Computed values

InBPAs [P-4m2] | DFT (PBE) (remark: without LO-TO splitting) | highest Γ-point phonon frequency: 593 cm^-1
HfO4Sn [Cmmm], at p = 5 GPa | DFT (PBEsol) (remark: without LO-TO splitting) | highest Γ-point phonon frequency: 790 cm^-1
PtS4Sn [P2/m], (100) biaxial strain, ε_∥ = +1%, ε_⊥ = 0 | PET-OMat-S+D3(BJ) (machine-learned potential) (remark: without LO-TO splitting) | highest Γ-point phonon frequency: 330 cm^-1
BiS3Sb, 2D sheet | DFT (PBE) (remark: without LO-TO splitting) | highest Γ-point phonon frequency: 267 cm^-1
Ba3SnTi2O9 [Cmmm] | DFT (PBEsol) (remark: without LO-TO splitting) | highest Γ-point phonon frequency: 722 cm^-1
AlSc3Si [Pm-3m] | PET-OMat-S (machine-learned potential) (remark: without LO-TO splitting) | highest Γ-point phonon frequency: 462 cm^-1
Cl4F2Na3Sc [I4/mmm] | PET-MAD-S 1.6 (machine-learned potential) (remark: without LO-TO splitting) | highest Γ-point phonon frequency: 553 cm^-1
rock-salt HfC [Fm-3m] | DFT (PBEsol) (remark: without LO-TO splitting) | highest Γ-point phonon frequency: 452 cm^-1
Cd3Pb2S4Se [Imm2] | PET-OMat-S (machine-learned potential) (remark: without LO-TO splitting) | highest Γ-point phonon frequency: 253 cm^-1
L12 Ag3Au | PET-OMAD-S (machine-learned potential) (remark: without LO-TO splitting) | highest Γ-point phonon frequency: 169 cm^-1
Co3Ru2Si10 [I4/mmm] | PET-OMat-S (machine-learned potential) (remark: without LO-TO splitting) | highest Γ-point phonon frequency: 366 cm^-1
perovskite AlNTi3 | DFT (r2SCAN) (remark: without LO-TO splitting) | highest Γ-point phonon frequency: 643 cm^-1
ordered Sn0.5Si0.5O2 [P-3m1] | rigid-ion Morse (force field) (remark: without LO-TO splitting) | highest Γ-point phonon frequency: 1100 cm^-1
FePd [Pm-3m] | EAM (force field) (remark: not the ground state; without LO-TO splitting) | highest Γ-point phonon frequency: 226 cm^-1
zinc-blende Si0.5Ge0.5 | DFT (PBE) (remark: without LO-TO splitting) | highest Γ-point phonon frequency: 398 cm^-1; vs experiment: Si0.5Ge0.5 (diamond-type random alloy, Fd-3m): highest zone-centre phonon 490 cm⁻¹ (film, 300 K, Raman scattering)
ordered Na0.75Li0.25Br [P-43m] | MACE-MPA-0 (machine-learned potential) (remark: without LO-TO splitting) | highest Γ-point phonon frequency: 256 cm^-1